Simulation summary

Within PBEsol, orthorhombic MnFe2 [Cmme] (ε_biax = +2.4% in the (100) plane) is found to have a density of states N(E) averaged over approximately EF ± 0.2 eV of 1.250 states/eV per atom, a spin polarisation near the Fermi level of 47.59 %, a maximum site-projected spin moment of 2.212 μ_B, an E(ε) − E(0) of 10.37 meV atom⁻¹ and a mean in-plane stress (negative in compression) of 6.661 GPa.
Within PBE0@PBE, tetragonal ordered Ge0.5Si2.5N4 [I-4] (P = 8 GPa) is found to have a computed VBM–CBM gap of 6.05 eV.
hexagonal ordered InGa0.5Al0.5O3 [P-6m2] was studied in TPSS, where its me* equals 0.23 m_e.
Within CHGNet 0.3.0 (machine-learned potential), Cs2LiLaCl6 [I4/mmm] is found to have a volume of 32.0 Å3/atom.
Within r2SCAN, Fe6Co5Ni [Cmmm] (+1% biaxial strain in the (001) plane) is found to have a computed VBM–CBM gap of 0.00 eV.
Within LDA, a sheet of NiI2 is found to have a magnetization M of 0.67 μB/atom.
Within PBEsol, hexagonal LaScO3 [P63/mmc] ([0001] axis strained by +3%, remaining dimensions unchanged) is found to have an average distance from each atom to its closest neighbor of 2.150 Å, a shortest center-to-vertex distance in the Sc coordination polyhedron of 2.058 Å and a largest Sc–ligand distance in the first coordination shell of 2.157 Å.
Within PBEsol, trigonal ordered Cd0.5Zn0.5S0.75Se0.25 [P3m1] is found to have an elastic constant C13 of 44.28 GPa, an elastic constant C33 of 122.5 GPa, an elastic constant C44 of 18.74 GPa, a Poisson's ratio (Voigt–Reuss–Hill average) of 0.345, an isotropic aggregate VP of 4.385 km s⁻¹ and a transverse elastic wave velocity in the polycrystal of 2.132 km s⁻¹.
orthorhombic Ag12Sn3Sb [Pmm2] was studied in PBEsol, where its volume equals 18.3 Å3/atom.
trigonal H2CdO2 [P3m1] was studied in r²SCAN+D4, where its volume equals 10.3 Å3/atom. Measurements on H2CdO2 (Cm) find a volume of 9.85 Å³/atom (diffraction).
Within rVV10, WMo3Se2Te6 [P3m1] (-1.2% biaxial strain in the (0001) plane) is found to have a hole effective mass (harmonic mean over directions) of 0.760 m_e, an E(ε) − E(0) of 3.326 meV atom⁻¹ and a mean in-plane stress (negative in compression) of -1.829 GPa.
cubic GeTe [Fm-3m] was studied in PBEsol, where its volume equals 25.7 Å3/atom. Experiment gives it a volume of 26.81 Å³/atom (diffraction).